First-principles data

formula & symmetry & system & expt. & functional & remark & result \\
\hline
TaMoN & P3m1, #156 & - & - & SevenNet-l3i5 (machine-learned potential) & - & frequency of the lowest Γ-point optical mode (negative values denote imaginary frequencies) 97.61 cm^-1 \\
Al$_6$Se$_7$ & P2$_1$/m, #11 & - & - & PET-OMat-S (machine-learned potential) & - & volume 22 Å3/atom \\
InAlS$_3$ & Cm, #8 & uniaxial [010] strain of -1% & - & revPBE+D3(BJ) & - & hole conductivity effective mass (directional harmonic mean) 0.686 m_e; strain energy 0.691 meV/atom; σ (uniaxial, tension positive) -1.124 GPa \\
ordered Si$_{0.5}$Sn$_{0.5}$ & C2/c, #15 & -1% isotropic strain within the (001) plane & - & DFT-PBE & - & frequency of the lowest Γ-point optical mode (negative values denote imaginary frequencies) 56.03 cm^-1 \\
Zn3InScO6 & R3m & - & - & DFT (LDA) & - & electron band mass 0.23 m_e \\
potassium tetrafluoroaluminate & Cmmm, #65 & - & KAlF4 (P4/mbm): volume = 13.04 Å³/atom (diffraction) & DFT-PBEsol & - & volume 15 Å3/atom \\
silicon disulfide & P4$_2$/mnm, #136 & - & SiS2 (Ibam): formation enthalpy = -250 kJ/mol (298 K, thermochemical tables) & PET-OMAD-S (machine-learned potential) & - & ΔH$_f$ -0.4 eV per atom \\
sodium manganese trifluoride & Pm$\bar{3}$m, #221 & - & - & WC & - & highest spin magnetic moment among all atomic sites 4.257 Bohr magnetons \\
ordered In$_{0.75}$Ga$_{0.25}$Se & P3m1, #156 & +1% isotropic strain within the (0001) plane & - & PBE+D3(BJ) & - & volume 29 Å3/atom \\
ordered Ta$_{0.5}$Nb$_{0.5}$Co$_2$ & P$\bar{3}$m1, #164 & +1% isotropic strain within the (0001) plane & - & DFT-PBE & - & unit-cell parameter a 4.815 Å; unit cell dimension c 7.672 Å; ρ 10.99 g/cm^3; average distance from each atom to its closest neighbor 2.504 Å; d$_{min}$(Co–first shell) 2.371 Å; first-shell Co bond distance (max.) 2.444 Å \\
MoW$_2$O$_9$ & Cmmm, #65 & - & - & r²SCAN+rVV10 & - & volume 15 Å3/atom \\
TeMoO6 & - & sheet & - & DFT-PBE & doubtful & electron work function 9.4 eV \\